DFT results

Calculations on Y3C (space group R-3m) with OFR2 yield a calculated VBM–CBM gap of 0.00 eV.

With r2SCAN+SOC, we obtain for orthorhombic Ag7Al (space group Fmmm) (+4.5% shear strain between [010] and [100]) a calculated VBM–CBM gap of 0.00 eV.

With HSE03+SOC, we obtain for BaCuSO (space group Pmmm) (+1.5% uniaxial strain along [001]) a calculated VBM–CBM gap of 0.00 eV.

Calculations on InGaS2 (space group P3m1) with HSEsol yield a calculated VBM–CBM gap of 1.94 eV.

With AM05+U, we obtain for hexagonal cuprous ferrite (space group P6_3/mmc) (spins 90° spiral) (remark: doubtful: it relaxed to a cell whose proportions differ from the given one's by over 8%) a calculated VBM–CBM gap of 1.29 eV. Measurements on CuFeO2 (R-3m) find a band gap of 1.15 eV (optical).

With PBEsol+DMFT, we obtain for cubic Co6PtPd (space group Fm-3m) a calculated VBM–CBM gap of 0.00 eV.

With LC-ωPBE, we obtain for stannite-type CuMn2InSe4 (+1% uniaxial strain along [110]) a calculated VBM–CBM gap of 6.43 eV.

Calculations on orthorhombic ordered Cd0.5Hg0.5S (space group Pna2_1) (+1.5% biaxial strain in the (001) plane, other dimensions held) with DD-r2SCANH+SOC yield a calculated VBM–CBM gap of 1.46 eV.